First-principles data

DFT-r2SCAN gives Ag2FeSnS4 in I-4 an energy of formation of -0.39 eV/atom. Experiment gives Ag2FeSnS4 (I-42m) a formation enthalpy of -330.2 kJ/mol (298 K, solid-state EMF).
DFT-HSE06 gives Ba4 O9 Ta2 in P63/m a volume of 17.7 Å³/atom. Measurements on it find a volume of 17.83 Å³/atom (diffraction).
r2SCAN+rVV10 gives Cs1 Cu1 S3 Zr1 in Cmcm a shear modulus of 31 GPa and a Young's modulus of 77 GPa.
Boltzmann equation in r2SCAN+rVV10 gives ordered Mg0.25Cd0.75Se in P-43m a share of the lattice thermal conductivity that is tunnelling between modes at 300 K by the Boltzmann equation in r2SCAN of 3.35 %, a ratio of the best direction's lattice thermal conductivity to the worst's at 300 K by the Boltzmann equation in r2SCAN of 1.00, a lattice thermal conductivity in its worst direction at 300 K by the Boltzmann equation in r2SCAN of 4.73 W/(m K), a mean width of the phonons, as a share of their frequency, at 300 K by the Boltzmann equation in r2SCAN of 1.86 %, a mean lattice thermal conductivity at 300 K by the Boltzmann equation in r2SCAN of 4.73 W/(m K) and a mean lattice thermal conductivity in r2SCAN with dispersion forces at 300 K in grains of 20 nm of 1.34 W/(m K).
DFT-r2SCAN gives ordered InAs0.25P0.75 in Amm2 a lattice thermal conductivity in its best direction at 300 K by the Boltzmann equation in r2SCAN of 37.71 W/(m K).
DFT-r2SCAN gives Ag3 Li1 O4 in P-43n a calculated band gap of 0.00 eV.
G0W0 for the filled bands (from r2SCAN, with r2SCAN's spin-orbit coupling) gives B20 RuGe in P213 a width of the top group of valence bands by G0W0 of 6.68 eV.
r2SCANh gives B1 Cu1 S1 Se1 in Cc a volume of 15.4 Å³/atom.
an optimally tuned hybrid with spin-orbit coupling predicts that tetragonal ZrOS in P4/nmm has a calculated band gap of 1.66 eV.
DD-r2SCANH with spin-orbit coupling predicts that Be1 Mg1 O4 Zn2 in I-42m has an excess of the least direct gap over the band gap by DD-r2SCANH of 0.00 eV.
r2SCAN+rVV10 predicts that Zr3In in Pm-3m has an energy of formation of -0.31 eV/atom.
Boltzmann equation in r2SCAN predicts that vanadium dioxide(B) (remark: without scattering by electrons or spins) has a ratio of the best direction's lattice thermal conductivity to the worst's at 300 K by the Boltzmann equation in r2SCAN of 1.35, a lattice thermal conductivity in r2SCAN at 300 K in the worst direction of 7.29 W/(m K) and a mean lattice thermal conductivity at 300 K by the Boltzmann equation in r2SCAN of 8.26 W/(m K). In the lab, VO2 (P21/c) shows a thermal conductivity of 3.5 W/(m K) (polycrystal, 99% dense, 295 K, laser flash).
DFT-HSE06 predicts that Ba3(BO3)As in P63/mmc has a lattice thermal conductivity along a at 300 K by the Boltzmann equation in HSE06 of 1.56 W/(m K), a lattice thermal conductivity along b at 300 K by the Boltzmann equation in HSE06 of 1.56 W/(m K), a lattice thermal conductivity along c at 300 K by the Boltzmann equation in HSE06 of 1.18 W/(m K), a free path beyond which half of the heat is carried at 300 K by the Boltzmann equation in HSE06 of 21.9 nm, a mean lattice thermal conductivity with one isotope of each element at 300 K by the Boltzmann equation in HSE06 of 1.46 W/(m K) and a share of the heat-carrying phonons' scattering that is by four-phonon collisions at 300 K by the Boltzmann equation in HSE06 of 10.5 %.
r2SCAN+D4 gives Ta2 Te3 in C2/m a bulk modulus of 39 GPa.
DFT-r2SCAN predicts that GaAlSb2 in R3m has a lattice thermal conductivity in its best direction at 300 K by the Boltzmann equation in r2SCAN of 42.00 W/(m K) and a rise in the lattice thermal conductivity in r2SCAN at 300 K with one isotope of each element of 2.2 %.
an optimally tuned hybrid (PBE-based) predicts that zincospiroffite (Zn2Te3O8) has a tuned share of exact exchange at short range of 24.3 % and a spread of the Wannier function that it's tuned on of 1.14 Å².
an optimally tuned hybrid (PBE-based) predicts that PdF2-type magnesium fluoride has a calculated excess of the least direct gap over the band gap, by the optimally tuned hybrid of 0.00 eV, a tuned share of exact exchange at short range of 46.7 % and a spread of the Wannier function that it's tuned on of 0.55 Å².
DFT-r2SCAN gives Ba4Nb3O12 in P63mc (remark: the magnetic order is undecided) a largest atomic moment of 0.11 μB, a magnetisation of 0.04 T and a size of the spin polarisation at Fermi level of 96 %.
r2SCAN+U predicts that Rb2NaMnF6 in I4/mmm has an energy of formation of -3.02 eV/atom.
DFT-r2SCAN predicts that Sn1 Tb1 Te1 in P4/nmm has a bulk modulus of 60 GPa.
DFT-r2SCAN gives As4 Ga4 Hg1 Se1 in R3m a volume of 23.9 Å³/atom.
DFT-r2SCAN gives As1 S3 Y4 in I4/mmm a resistivity at 300 K of a square wire 8 nm wide in r2SCAN, with any correction for spin-orbit coupling of 32.8 μΩ cm, a Drude lifetime of the electrons at 300 K of 7.01 fs, a phonon-limited resistivity at 77 K by Ziman's formula in r2SCAN, with any correction for spin-orbit coupling of 3.48 μΩ cm, a plasma energy in r2SCAN of 5.69 eV, a rise of the phonon-limited resistivity with temperature at 300 K in r2SCAN, with any correction for spin-orbit coupling of 0.361 % per K and a ratio of the highest to the lowest resistivity by direction in r2SCAN, with any correction for spin-orbit coupling of 1.07.
r2SCAN+rVV10 predicts that nickel monophosphide (NiP) in Pbca has a mean ε2 of the transitions between bands from 800 to 2500 nm of 43.5, a mean absorption of a small sphere in water from 700 to 1350 nm of 4.8 μm² per μm³ and a mean absorption of a small sphere in water from 400 to 700 nm of 12.9 μm² per μm³.
vdW-DF-cx predicts that Rb2 Te2 in Pbam has a net moment of 0.00 μB/atom.